First-principles data

CuPt-ordered In0.5Ga0.5P (#160) | r2SCANh | volume: 22.8 Å³ per atom
monoclinic B2P3 (#6) | r2SCAN+rVV10 | exfoliation energy: 27.0 meV/Å²
matlockite-type BaBrF (P4/nmm) | hybrid DFT (HSE06) | computed least direct gap: 6.07 eV; vs lab value: optical gap = 7.6 eV (excitation spectrum threshold)
CsNiBr3 (P63/mmc) | DFT (r2SCAN) | density: 4.60 g/cm³ | energy above competing phases: -43 meV/atom | cohesive energy: 3.15 eV/atom
orthorhombic Fe2Mn3O8Zn (#44) | r2SCAN+U | volume: 11.0 Å³ per atom
Na4(O2)(OH)2 (I4/mmm) | r2SCAN+rVV10 | density: 2.20 g/cm³ | energy above competing phases: 82 meV/atom | cohesive energy: 3.35 eV/atom
cubic PaPt2U (#216) | DFT (r2SCAN) | largest atomic moment: 2.03 μB | magnetisation: 0.46 T | size of the spin polarisation at Fermi level: 96 % | lead of parallel spins over the best other order: 21 meV per magnetic atom
tetragonal Ir2Si2Y (#139) | DFT (r2SCAN) | formation energy: -1.18 eV per atom
rhombohedral silver tantalate (#167) | r2SCAN+rVV10 | volume: 12.0 Å³ per atom; vs lab value: AgTaO3 (R3c): volume = 12.10 Å³/atom (diffraction)
UWB4 (Cmmm) | DFT-PBE | largest atomic moment: 0.77 μB | magnetisation: 0.18 T | size of the spin polarisation at Fermi level: 17 % | lead of parallel spins over the best other order: 8 meV per magnetic atom
Mn2WSi (Fm-3m) | DFT (r2SCAN) | density: 11.25 g/cm³ | energy above competing phases: 119 meV/atom | cohesive energy: 4.91 eV/atom | states at Fermi level: 0.25 per eV per atom
Be5Ge3Si2N10 (P1) | DFT-PBE | magnetic moment: 0.00 μB per atom